First-principles data

r2SCAN gives the (100) surface of Al2NP (space group P-4m2, #115) (5.3 Å thick film) an ionisation energy of 4.76 eV.

PBE+D4 gives the (100) surface of Ga2NP (space group Pmn21, #31) (5.2 Å thick film) an ionisation energy of 5.58 eV.

PBE predicts that the (11-20) surface of CdMnS2 (space group R3m) (6.1 Å film) (remark: not the ground state) has an ionisation energy of 4.73 eV.

As measured, SiO2 (amorphous) has an ionisation energy of 9.4 eV. PBEsol predicts that the (0001) surface of low quartz (silicon(IV) oxide) (16.4 Å thick film) has an ionisation energy of 8.39 eV.

PBEsol predicts that the (001) surface of B1 rubidium fluoride (11.5 Å thick film) has an ionisation energy of 5.39 eV.

HSE06@PBE predicts that a freestanding sheet of ordered SnSe1.25S0.75 (space group Cm, #8) (layer count 2) (remark: doubtful) has an ionisation energy of 6.50 eV.

r2SCAN+D3(BJ) predicts that a freestanding sheet of bismuth tellurium iodide (space group P3m1, #156) (layer count 1) (remark: doubtful) has an ionisation energy of 6.20 eV.

PBE predicts that the (110) surface of chalcopyrite CGSe (7.9 Å thick film) has an ionisation energy of 5.12 eV.

r2SCAN gives the (11-20) surface of Ge2SiC (space group P3m1, #156) (7.1 Å thick film) an ionisation energy of 4.82 eV.

In the lab, SnO2 (rutile, P42/mnm) shows an ionisation energy of 8.5 eV. PBE predicts that the (0001) surface of tin(IV) oxide (space group P3121, #152) (10.4 Å thick film) has an ionisation energy of 7.48 eV.

AM05 gives the (11-20) surface of ordered In0.5Sc0.5N (space group P3m1, #156) (5.3 Å thick film) an ionisation energy of 4.19 eV.

PBE gives the (010) surface of ditantalum pentoxide (space group Cmmm, #65) (6.5 Å thick film) an ionisation energy of 5.56 eV.